Computed values

## CClN [Pmmn], at 1.5 GPa
r²SCAN+D3(BJ) results
conduction-band effective mass: 0.83 m0

## trirutile magnesium ditantalate, -4.5% biaxial strain in the (001) plane, other dimensions held
DSH results
calculated direct gap Eg,dir: 5.770 eV
measured: MgTa2O6 (P42/mnm): optical gap = 4.28 eV (at an unstated temperature, from the absorption edge in transmission, on a single crystal)